First-principles data

Q: What does GGA-PBEsol give for GdNi<sub>2</sub>Al<sub>5</sub> intermetallic (C2/m)?
A: The density of electronic states g(E) within roughly 0.4 eV on either side of the Fermi level is 0.438 states/eV per atom, the spin polarization near E<sub>F</sub> is -21.49 % and the highest spin magnetic moment among all atomic sites is 6.789 μB.

Q: What does SOGGA give for a (001) thin film of TiIn intermetallic (thickness ≈ 10 Å, indexed as {10-10} in the underlying hexagonal cell) (remark: doubtful: the cells may be in different spin or electronic states, so their differences needn't come from the stated change)?
A: The density of electronic states g(E) within roughly 0.2 eV on either side of the Fermi level is 1.496 states/eV per atom.

Q: What does MS-PBEl give for Sr2Ni4GeSi (P-3m1)?
A: The density of electronic states g(E) within roughly 0.4 eV on either side of the Fermi level is 0.570 states/eV per atom.

Q: What does HSE06 give for Co substituting for Si (site 3 of 5) in SiGe (Pmm2) (1 in 16)?
A: The calculated electronic gap between occupied and empty levels is 0.000 eV.

Task: estimate the GGA-PBEsol result for the (11-20) surface of CaZnGe (P63/mmc) (4.2 Å film).
Answer: WF 3.37 eV

Q: What does PBEsol+SOC give for an Ir<sub>Te</sub><sup>0</sup> center in IrAsTe (Pmn2<sub>1</sub>) (supercell of 24 atoms) (remark: doubtful)?
A: The net spin magnetic moment per cell is 0.060 μB and the highest spin magnetic moment among all atomic sites is 0.021 μB.

Task: estimate the LDA result for a (100) slab of V<sub>3</sub>Co<sub>7</sub> intermetallic (C2/m) (thickness t = 18.6 Å) (remark: doubtful: the cells may be in different spin or electronic states, so their differences needn't come from the stated change).
Answer: WF 4.36 eV

Q: What does LDA give for a V<sub>Ni</sub><sup>0</sup> center (site 1 of 4) in ZrNi<sub>8</sub>Zn<sub>3</sub> intermetallic (P3m1) (36-atom cell, μ<sub>i</sub> = μ<sub>i</sub>(pure element)) (remark: doubtful: it includes the strain energy of another functional's geometry)?
A: The defect formation energy is 1.68 eV.

Q: What does HSE06 give for a V<sub>Te</sub><sup>0</sup> center in Hg<sub>2</sub>CdSeTe<sub>2</sub> (I-4m2) (supercell of 30 atoms)?
A: The calculated largest energy gap near the Fermi level is 1.012 eV and the calculated electronic gap between occupied and empty levels is 1.012 eV.

Task: estimate the r²SCAN result for a (001) slab of zirconium cobalt silicide (ZrCoSi) (Pnma) (thickness t = 7.0 Å).
Answer: WF 3.37 eV

Task: estimate the GGA-PBEsol result for Rh substituting for Ge in chalcopyrite ZnGeP2 (I-42d) (1 in 10) (remark: doubtful).
Answer: energy of substitution 0.77 eV

Q: What does PBEsol+DMFT give for a (001) slab of cobalt selenide (Co<sub>5</sub>Se<sub>8</sub>) (F-43m) (thickness t = 9.7 Å)?
A: The maximum dynamically screened moment of a d shell in the paramagnetic state is 0.520 μB, the largest unscreened (instantaneous) d-shell local moment is 1.574 μB and the quasiparticle mass enhancement 1/Z is 1.439.

Task: estimate the GGA-PBEsol result for a (110) film of Ca2Pd2In3 (about 8 Å thick (on the ordered crystal's own axes), with Li for the outermost Ca).
Answer: calculated energy gap 0.00 eV

Q: What does GGA-PBEsol give for a Bi<sub>Ga</sub> center in vanadium gallium carbide (V<sub>2</sub>GaC) (P6<sub>3</sub>/mmc) (substitution level 1/8)?
A: The energy of substitution is 1.91 eV.

Task: estimate the GGA-PBEsol result for a (100) thin film of iron rhodium germanide (FeRh<sub>2</sub>Ge) (approximately 8 Å thick, indexed in the unit cell of the ordered structure).
Answer: lattice parameter along the a axis 3.951 angstrom, lattice parameter b 6.748 angstrom, mean nearest-neighbor separation 2.553 angstrom and thickness between the outermost atoms 6.056 angstrom

Q: What does GGA-PBEsol give for a (010) slab of SrMgAgAl<sub>2</sub> intermetallic (Imm2) (thickness t = 6.8 Å)?
A: The WF is 3.59 eV.

Q: What does GGA-PBEsol give for a neutral Ga vacancy (next to 1 Hf and 8 Ti) in HfTi3Ga2 (Pmc21) (24-atom cell, from the pure elements)?
A: The defect formation energy is 2.69 eV.

Task: estimate the N12-SX result for Hf2Ti2N (Cmmm).
Answer: density of electronic states g(E) within roughly 0.4 eV on either side of the Fermi level 0.417 states/eV per atom

Q: What does MS0 give for a Na<sub>Cd</sub> center in chalcopyrite CdGeP<sub>2</sub> (I-42d) (substitution level 1/10) (remark: doubtful: it includes the strain energy of another functional's geometry)?
A: The energy of substitution is 0.82 eV.

Q: What does HSE06 give for ordered Ga<sub>0.25</sub>Al<sub>0.75</sub>Sb<sub>0.25</sub>P<sub>0.25</sub>As<sub>0.5</sub> (Amm2)?
A: The hole conductivity effective mass (directional harmonic mean) is 0.203 mₑ, the Voigt–Reuss–Hill shear modulus is 42.94 GPa, the Young's modulus (Voigt–Reuss–Hill average) is 107.5 GPa, the enthalpy of mixing ΔH<sub>mix</sub> from the Amm2 end members GaAl<sub>3</sub>P<sub>2</sub>As<sub>2</sub> and GaAl<sub>3</sub>Sb<sub>2</sub>As<sub>2</sub> is 14.58 meV atom⁻¹, the VRH Poisson's ratio is 0.252 and the Vickers hardness (empirical model) is 6.484 GPa.

Q: What does r2SCAN+SOC give for a V<sub>Pt</sub><sup>0</sup> center in Ni<sub>3</sub>PtGeSi<sub>3</sub> (R3) (supercell of 32 atoms)?
A: The density of electronic states g(E) within roughly 0.4 eV on either side of the Fermi level is 0.390 states/eV per atom.

Task: estimate the r2SCAN+SOC result for Ir<sub>2</sub>Rh intermetallic (P-3m1).
Answer: density of electronic states g(E) within roughly 0.2 eV on either side of the Fermi level 0.982 states/eV per atom and Fermi-surface average of v<sub>F</sub> 6.029 10⁵ m/s

Q: What does HSE06 give for anticotunnite Li<sub>2</sub>S?
A: The cell volume per atom is 14.2 Å3/atom.
As measured, Li2S (Fm-3m) has a volume of 15.62 Å³/atom (diffraction).

Q: What does GGA-PBEsol give for a (100) slab of ordered Cd<sub>0.4</sub>Hg<sub>0.4</sub>Zn<sub>0.2</sub>Te (I-4m2) (thickness t = 4.5 Å)?
A: The ionization potential is 5.10 eV.